Simulation summary

HSE12s run on HfRh5 [#65], +0.5% biaxial strain parallel to (001) finished: calculated band gap = 0.00 eV
SevenNet-l3i5 (machine-learned potential) run on NaReF6 [#166] finished: lowest ω_opt(Γ) (< 0 if imaginary) = -80.66 cm⁻¹
Stillinger-Weber (force field) run on Hg3Zn2Se5 [#160] finished: arithmetic mean of the Voigt and Reuss shear moduli = 21.92 GPa, VRH Young's modulus = 58.37 GPa, C11 = 96.21 GPa, C12 = 45.37 GPa, C13 = 38.26 GPa, C33 = 85.33 GPa
GGA-PBEsol run on Mg3Sc2Co2 [#12], -0.8% strain applied along the [001] axis finished: mean atomic volume = 18.0 A^3/atom
PET-OMat-S (machine-learned potential) run on LiBSe2 [I-42d] finished: lowest ω_opt(Γ) (< 0 if imaginary) = 82.89 cm⁻¹
SCAN+rVV10 run on YVO4 [I41/amd], -1% biaxial strain in the (100) plane finished: me* = 1.14 m₀
PET-OMat-S (machine-learned potential) run on Ta3Re4Si [#47] finished: arithmetic mean of the Voigt and Reuss shear moduli = 118.7 GPa, VRH Young's modulus = 310.4 GPa, Voigt-Reuss-Hill Poisson ratio ν_VRH = 0.307, longitudinal acoustic velocity (polycrystalline average) = 4.962 km s⁻¹, shear sound speed (polycrystalline) = 2.618 km s⁻¹, Debye temperature from elastic constants = 347.6 K
PET-OMat-S (machine-learned potential) run on Ni5CuAl4 [#123] finished: mean atomic volume = 11.8 A^3/atom
r²SCAN run on Mg4NiPtS8 [#12], +0.8% strain applied along the [100] axis finished: longest S bond length in the first coordination shell = 2.601 Å, average transverse strain = -0.266 %
GGA-PBEsol run on Sr2SbI [R-3m] (remark: doubtful) finished: one-third of the trace of the high-frequency dielectric tensor = 6.822, long-wavelength index of refraction (isotropic average) = 2.612
GGA-PBEsol run on ThBi [#166], +2% strain applied along the [0001] axis finished: average transverse strain = -0.883 %
PET-OMat-S (machine-learned potential) run on Ba2Pd3O5 [#65] finished: lowest ω_opt(Γ) (< 0 if imaginary) = -138.9 cm⁻¹
r2SCAN+rVV10 run on Hf4ZrTi3O4 [Cm], +1.6% biaxial strain in the (010) plane finished: average DOS within approximately ±0.4 eV of the Fermi level = 0.323 states/eV per atom
LDA (VWN) run on zinc blende beryllium sulphide [#216], -1% biaxial strain parallel to (001) finished: directionally averaged hole effective mass (harmonic mean) = 0.468 m₀
B3LYP run on Cd4HgZnTe6 [#156] finished: calculated band gap = 1.38 eV
GGA-PBEsol run on Ti5Sb [#65] finished: average DOS within approximately ±0.2 eV of the Fermi level = 1.167 states/eV per atom
LAK run on Sn3Si2GeN8 [Cm], at 10 GPa finished: calculated minimum direct band gap = 2.311 eV
GGA-PBEsol run on Ba2GaAgO4 [#123] finished: C33 = 154.2 GPa, C44 = 19.35 GPa, Voigt-Reuss-Hill Poisson ratio ν_VRH = 0.335, longitudinal acoustic velocity (polycrystalline average) = 4.658 km s⁻¹, shear sound speed (polycrystalline) = 2.321 km s⁻¹, Debye temperature from elastic constants = 306.8 K
r²SCAN run on Ga5Al2P4Sb3 [#160], +2.4% biaxial strain parallel to (10-10) finished: mean atomic volume = 24.8 A^3/atom
r²SCAN run on Na5H4F [#166], (0001) in-plane biaxial strain of +1%, no out-of-plane cell relaxation finished: calculated band gap = 4.26 eV
PET-MAD-S 1.6 (machine-learned potential) run on Ag3TiF7 [#160] finished: E_f = -2.32 eV/atom
MACE-MPA-0 (machine-learned potential) run on CrPd5Cu2 [#139], lattice parameters set to CrNi5Cu2 values finished: arithmetic mean of the Voigt and Reuss shear moduli = 137.5 GPa, VRH Young's modulus = 377.7 GPa, C11 = 594.6 GPa, C12 = 477.5 GPa, C13 = 441.3 GPa, C33 = 583.8 GPa
SevenNet-l3i5 (machine-learned potential) run on SnCd3STe3 [#156] finished: E_f = -0.41 eV/atom
LDA run on Fe4CoAl2 [#166] finished: net magnetization = 0.98 μB/atom
r²SCAN run on M-type lutetium tantalate finished: directionally averaged hole effective mass (harmonic mean) = 1.822 m₀
HSE06 run on Ta2AlC MAX phase [P63/mmc], at 10 GPa finished: mean atomic volume = 13.6 A^3/atom
r²SCAN run on Mg6CuGa [Amm2], +0.75% shear strain between [100] and [010] finished: E_strained − E_unstrained = 0.082 meV per atom, shear stress τ = 0.201 GPa
SevenNet-0 (machine-learned potential) run on SrCd4Ge3 [P4/mmm] finished: C44 = 8.97 GPa, Voigt-Reuss-Hill Poisson ratio ν_VRH = 0.415, longitudinal acoustic velocity (polycrystalline average) = 3.020 km s⁻¹, shear sound speed (polycrystalline) = 1.148 km s⁻¹, Debye temperature from elastic constants = 133.3 K
EV93 run on Ru3Ni2Cu [#99], -2.25% biaxial strain parallel to (001) finished: average DOS within approximately ±0.2 eV of the Fermi level = 1.242 states/eV per atom
HSE06 run on lithium chromium oxide (LiCrO2) [#12] finished: largest atomic spin magnetic moment = 2.816 μB; vs experimental value: LiCrO2 (R-3m): ordered moment = 2.68 μB (for Cr, neutron diffraction)
LDA run on Ni2AuAl [#123] finished: mean atomic volume = 12.3 A^3/atom
GGA-PBEsol run on PbCaSn2O6 [P4/mmm] finished: lowest ω_opt(Γ) (< 0 if imaginary) = -205.5 cm⁻¹, one-third of the trace of the high-frequency dielectric tensor = 5.136, long-wavelength index of refraction (isotropic average) = 2.266